Task: estimate the PBE+D3(BJ) result for BaK2S2 (space group P-3m1).
Answer: average volume per atom 32.5 Å³ per atom

Experimentally, unstrained ZrN (Fm-3m) has a volume of 11.99 Å³/atom (diffraction).
Q: What does DFT-LDA give for rocksalt zirconium mononitride (+3% equibiaxial strain in (001))?
A: The average volume per atom is 12.1 Å³ per atom.

Q: What does r²SCAN give for InGa3AlP5 (space group #160)?
A: The average volume per atom is 21.3 Å³ per atom.

Q: What does PET-OMAD-S (machine-learned potential) give for SnZnSeTe (space group #160)?
A: The average volume per atom is 24.3 Å³ per atom.

Task: estimate the GGA-PBE result for Mg3ZnO4 (space group #215) (-0.5% equibiaxial strain in (001)).
Answer: average volume per atom 12.2 Å³ per atom

Q: What does MACE-MPA-0 (machine-learned potential) give for SrCuOS (space group #47)?
A: The average volume per atom is 18.5 Å³ per atom.

Task: estimate the GGA-PBEsol result for NaLaZn2Cd2P4 (space group #6) (under uniaxial strain of +3% in the [010] direction).
Answer: average volume per atom 21.1 Å³ per atom

Task: estimate the PET-OMat-S (machine-learned potential) result for SrScB4C4 (space group P4/m).
Answer: average volume per atom 10.5 Å³ per atom

Q: What does PET-OMat-S (machine-learned potential) give for CSi3 (space group #160)?
A: The average volume per atom is 14.8 Å³ per atom.

Task: estimate the MACE-MPA-0+D3(BJ) (machine-learned potential) result for InGa5P3As3 (space group #6) (under uniaxial strain of +1% in the [001] direction).
Answer: average volume per atom 22.5 Å³ per atom

Q: What does GGA-PBE give for SnW2O8 (space group #65)?
A: The average volume per atom is 12.0 Å³ per atom.

Q: What does GGA-PBEsol give for CuZrMoO6 (space group #102)?
A: The average volume per atom is 11.4 Å³ per atom.

Q: What does GGA-PBEsol give for InAlAsBi (space group Pmm2) (-2% biaxial strain in the (100) plane)?
A: The average volume per atom is 29.1 Å³ per atom.

Q: What does r²SCAN give for Pd4Ni4Ge3Si5 (space group #6)?
A: The average volume per atom is 13.9 Å³ per atom.

Task: estimate the MACE-MPA-0 (machine-learned potential) result for Ba2ScTaO6 (space group P4/mmm).
Answer: average volume per atom 14.5 Å³ per atom

Q: What does CHGNet 0.3.0 (machine-learned potential) give for La2ScAlO6 (space group R-3)?
A: The average volume per atom is 12.3 Å³ per atom.

When Ru (P63/mmc) is measured, the volume is 13.55 Å³/atom (diffraction).
Task: estimate the r2SCAN+rVV10 result for ruthenium metal (space group #229).
Answer: average volume per atom 13.8 Å³ per atom

Q: What does PBE+D3(BJ) give for NaGaS2 (space group #187) (remark: doubtful)?
A: The average volume per atom is 23.9 Å³ per atom.

Experimentally, CuMnO2 (C2/m) at ambient pressure has a volume of 11.38 Å³/atom (diffraction).
Task: estimate the GGA-PBE result for CuMnO2 (space group P-1) (at 1.5 GPa).
Answer: average volume per atom 11.6 Å³ per atom

Task: estimate the EAM (force field) result for FePtPdNi (space group #47) (-4.5% equibiaxial strain in (010)).
Answer: average volume per atom 12.4 Å³ per atom

Task: estimate the GGA-PBE result for Mg2ZrSnO6 (space group #123).
Answer: average volume per atom 13.4 Å³ per atom

Experimentally, ScIn3 (Pm-3m) has a volume of 22.18 Å³/atom (diffraction).
Task: estimate the WC result for AuCu3-type ScIn3 (space group #221).
Answer: average volume per atom 22.2 Å³ per atom

Experimentally, HfO2 (P21/c) has a volume of 11.53 Å³/atom (diffraction).
Task: estimate the GGA-PBE result for anatase hafnium dioxide.
Answer: average volume per atom 14.4 Å³ per atom

Experimentally, unstrained SrTiO3 (Pm-3m) has a volume of 11.91 Å³/atom (diffraction).
Task: estimate the rigid-ion Morse (force field) result for strontium titanium oxide (space group #194) (+1.2% equibiaxial strain in (0001)).
Answer: average volume per atom 12.8 Å³ per atom